wurtzite SiGe; HSEsol+SOC; computed E$_{g}$ 0.83 eV [lab value: Si0.5Ge0.5 (alloy, amorphous): optical gap 1.45 eV (film, hydrogenated a-Si,Ge:H, about 50 at.% Ge, glow discharge, Tauc plot)]
AuIn [No. 164]; DFT-PBE; computed E$_{g}$ 0.00 eV [lab value: AuIn (phase not stated): band gap 0 eV (a metal, no gap)]
MgCd2S2Se [P3m1], -2.4% biaxial strain in the (11-20) plane; GW (G0W0@PBE); computed E$_{g}$ 1.96 eV
Si5Ge3Sn2 [R3m]; DFT (LDA); computed E$_{g}$ 0.00 eV
VW$_{3}$ [No. 65], biaxial ε$_{∥}$ = +0.5%, (001) plane; PBE+SOC; computed E$_{g}$ 0.00 eV
CoSbS [No. 198], biaxial ε$_{∥}$ = -2.4%, (001) plane; WC; computed E$_{g}$ 0.47 eV [lab value: unstrained CoSbS (pararammelsbergite type, Pbca): band gap 0.5 eV (thermal gap, from data above 600 K, resistivity vs temperature)]
Ba$_{3}$Ti$_{2}$SnO$_{9}$ [No. 123], pressure: 8 GPa; DFT-PBE; computed E$_{g}$ 1.88 eV
AlSb [F-43m], +0.8% biaxial strain in the (001) plane; GW (G0W0@PBE); computed E$_{g}$ 1.63 eV [lab value: unstrained AlSb (F-43m): band gap 1.63 eV (300 K)]
MnGeCl$_{6}$ [No. 146]; DFT (LDA); computed E$_{g}$ 0.52 eV
Zn$_{4}$SSe$_{2}$Te [No. 25], uniaxial strain ∥ [100]: +1%; DFT-PBEsol; computed E$_{g}$ 1.02 eV
CrF3 [R-3c]; LAK; computed E$_{g}$ 2.68 eV
SnSi$_{7}$C$_{8}$ [No. 6], biaxial ε$_{∥}$ = +1.5%, (001) plane; GFN1-xTB (tight binding); computed E$_{g}$ 2.17 eV
Bi$_{2}$InSbTe$_{6}$, ultrathin sheet, +1.5% in-plane biaxial strain; PBE+D3(BJ); computed E$_{g}$ 0.42 eV
TaNbSe5 [P2/m]; DFT (LDA); computed E$_{g}$ 0.15 eV
InGaNAs [No. 25]; DFT-HSE06; computed E$_{g}$ 0.00 eV
Be₂SeSO₂ [R3m, no. 160]; AM05; computed E$_{g}$ 0.00 eV
Ba$_{3}$B$_{2}$As$_{4}$ [No. 19], biaxial ε$_{∥}$ = +2%, (010) plane; DFT-r2SCAN; computed E$_{g}$ 1.76 eV
WMo$_{3}$N$_{4}$ [No. 12]; DFT-PBE; computed E$_{g}$ 0.00 eV
GaP [No. 166]; GW (G0W0@PBEsol); computed E$_{g}$ 1.28 eV [lab value: GaP (phase not stated): band gap 2.26 eV (indirect, approximate)]
MgCd$_{3}$S$_{4}$ [No. 38]; PBE0@PBE; computed E$_{g}$ 3.09 eV
AlNO$_{4}$ [No. 152]; LAK; computed E$_{g}$ 6.48 eV
Ba$_{2}$TiSnO$_{6}$ [No. 123], uniaxial strain ∥ [001]: -1%; DFT-HSE06; computed E$_{g}$ 3.93 eV
CdZn3Se4 [P-43m]; HSE06@PBE; computed E$_{g}$ 2.02 eV [lab value: CdZn3Se4 (alloy, F-43m): band gap 2.46 eV (film, 15 K, photoluminescence)]
alpha-Li$_{3}$AlH$_{6}$, uniaxial [0001] strain of +3%, laterally clamped; DFT-PBEsol; computed E$_{g}$ 3.23 eV